LiGaBr4 (P2_1/c); r2SCAN+rVV10; total magnetic moment per atom 0.00 μ_B/atom
LuRhH3 (Pm-3m); anisotropic Eliashberg theory in PBEsol; superconducting critical temperature Tc (anisotropic Migdal–Eliashberg) 5.1 K
CdZrO3 (R-3); HSE06; computed smallest direct band-gap energy Eg,dir 5.03 eV
AcPt2 (Fd-3m); r2SCAN; volume per atom 21.1 A^3/atom
K2Hf3Se3S3 (Cm), wavelength: 633, thickness: 10; r2SCAN+rVV10; lowest plasma energy ħω_p over all polarisations 0.74 eV; transparency bandwidth above the lowest plasmon energy 0.82 eV; reflectance (633 nm) 14 %; −Re(ε)/Im(ε) at a wavelength of 633 nm 0.00; CIE L* 52; a* (CIE 1976 L*a*b*) -5
NaHg (Cmmm), wavelength: 800, thickness: 10; PBEsol, from the optical spectrum; intraband plasma frequency 6.46 eV
AlSbO4 (Cmmm); r2SCAN; me* 0.33 mₑ
Li2CoAs (P4/nmm); r2SCAN; largest atom-resolved magnetic moment 1.35 μB; volume magnetization μ0M 0.00 T; magnitude of the spin polarization at the Fermi level 0.0 %; energy gain of the FM state over the most stable alternative spin configuration -4.6 meV per magnetic atom
pseudobrookite-type MgTi2O5; DD-r2SCANH; energy by which the lowest direct gap exceeds the band gap with the DD-r2SCANH functional 0.05 eV
BaMg2RhH8 (Pmmm); r2SCAN; total magnetic moment per atom 0.00 μ_B/atom
PbSn(CN2)2 (Pmc21); r2SCAN+rVV10, averaged at 300 K; average hole effective mass 0.72 mₑ
CsKO (P4/nmm); r2SCAN+rVV10; total magnetic moment per atom 0.00 μ_B/atom
YPd2Si2 (I4/mmm); isotropic Eliashberg theory in r2SCAN; isotropic Eliashberg Tc 0.2 K; vs experiment: superconducting temperature = 0.46 K
SrZnSnSe4 (I222); r2SCAN; computed smallest direct band-gap energy Eg,dir 2.27 eV
AlAsO4 (Cmmm), compare: structure; PBEsol against the same structure; PBEsol energy relative to the lower-energy structure in its trial report -38 meV/atom
SrSnN2 (I-42d); HSE06; computed smallest direct band-gap energy Eg,dir 2.18 eV